Within LAK, Sc6NiTe2 (P-62m) (-1.6% uniaxial strain along [11-20]) is found to have a computed band gap of 0.0 eV. Experimentally, unstrained Sc6NiTe2 (P-62m) has a band gap of 0 eV (a metal, no gap).